Simulation summary

Ba2LaRuO6 (R-3), +1.5% biaxial strain in the (0001) plane, other dimensions held
functional: evGW0@r²SCAN
remark: not the ground state
calculated energy gap: 2.1 eV

L21 GdPd₂In, biaxially strained by -1% in the (001) plane
functional: PBEsol+DMFT
remark: 4f levels left out
calculated energy gap: 0.0 eV

CsGaCdBr₆ (cesium gallium cadmium bromide) (P312)
functional: LAK
calculated energy gap: 3.2 eV

C₅N₄ (R3c)
functional: r²SCAN-L
calculated energy gap: 6.1 eV

Ti₄RuPtSi₄ (titanium ruthenium platinum silicide) (C2/m)
functional: TM
calculated energy gap: 0.0 eV

RbReCl₆ (rubidium rhenium chloride) (R3̄)
functional: PBEsol+SOC
calculated energy gap: 0.0 eV

In₄Al₂PBi₅ (P3m1)
functional: HSE06 hybrid DFT
calculated energy gap: 0.0 eV

Pb₂SSe (I4₁/amd), at p = 2 GPa
functional: HSE06 hybrid DFT
calculated energy gap: 0.7 eV
measured: PbS0.5Se0.5 (alloy, Fm-3m) at ambient pressure: band gap = 0.33 eV (300 K)

V2CuGa (Pmmm)
functional: optPBE-vdW
calculated energy gap: 0.0 eV

YPdP (P63/mmc), +3% biaxial strain in the (0001) plane
functional: HSE06 hybrid DFT
calculated energy gap: 0.0 eV

Ba₃Lu₄O₉ (barium lutetium oxide) (R32), under +1.8% shear between [112̄0] and [11̄00]
functional: HSE06 hybrid DFT
calculated energy gap: 4.7 eV
measured: unstrained Ba3Lu4O9 (R3): band gap = 5.64 eV (powder, diffuse reflectance)

mercuric oxide (HgO) (Pm3̄n), using the CdO cell parameters
functional: r²SCAN+D3(BJ)-ATM
calculated energy gap: 0.0 eV
measured: unstrained HgO (Pnma): band gap = 1.9 eV (powder)

Ba2MgTe2I2 (I4/mmm)
functional: DD-RSH-CAM+SOC
calculated energy gap: 2.1 eV

InSnSb₂ (indium tin antimonide) (Cmmm), using the AuSnSb₂ cell parameters
functional: mBEEF
calculated energy gap: 0.0 eV

Y₂GeMoO₈ (I4̄)
functional: HSE06 hybrid DFT
calculated energy gap: 4.0 eV

MgCN2 (R-3m)
functional: HSE06 hybrid DFT
calculated energy gap: 5.1 eV